* RuHf4N5 (I4/mmm): PET-MAD-S 1.6 (machine-learned potential) volume 11 Å³ per atom
* Cs2LiVP2 (Ibam): DFT-PBE net magnetic moment 0.2 μB per atom
* CuCo2 (I4/mcm): DFT-PBEsol lattice constant a 5.508 Å, lattice constant c 4.477 Å, density 8.873 g/cm³, mean distance to the nearest neighbour 2.216 Å
* hexagonal close-packed palladium, under biaxial strain of +2% in the (10-10) plane, other dimensions fixed: PET-OMAD-S (machine-learned potential) (remark: without LO-TO splitting) highest zone-center phonon frequency 202 cm⁻¹
* Ag5CuSn2 (Pmm2), -0.75% uniaxial strain along [100]: MACE-MPA-0 (machine-learned potential) volume 19 Å³ per atom
* Ni2Ru3 (P4/mmm): SevenNet-0 (machine-learned potential) formation energy 0.1 eV per atom
* TiNbS4, 2D slab, in the NbWS4 lattice: MACE-MPA-0 (machine-learned potential) (remark: without LO-TO splitting) highest zone-center phonon frequency 360 cm⁻¹
* PtZrS4 (P2/m), -2% [010] uniaxial strain: PBE+D3(BJ) lattice constant a 5.665 Å, lattice constant b 3.536 Å, lattice constant c 5.853 Å, density 5.876 g/cm³, mean distance to the nearest neighbour 2.445 Å, shortest distance from S to its first shell of neighbours 2.411 Å
* SnZnMn6C2 (P4/mmm): DFT-PBE density of states within about 0.2 eV of the Fermi level 0.754 states/eV per atom, spin polarisation near the Fermi level -37.89 %, largest spin moment on one atom 1.708 μB
* Ni2Pd3PtFe2 (Amm2): DFT-PBEsol density of states within about 0.2 eV of the Fermi level 0.831 states/eV per atom, spin polarisation near the Fermi level -60.07 %, largest spin moment on one atom 3.110 μB
* NiO (P42/mmc), -2% uniaxial strain along [100]: DFT-HSE06 calculated smallest direct gap 2.232 eV [experiment: unstrained NiO (R-3m): band gap = 4.0 eV (powder, O K-edge x-ray emission and absorption)]
* AlGa2P2As (P3m1): DFT-PBE (remark: doubtful) static dielectric constant 13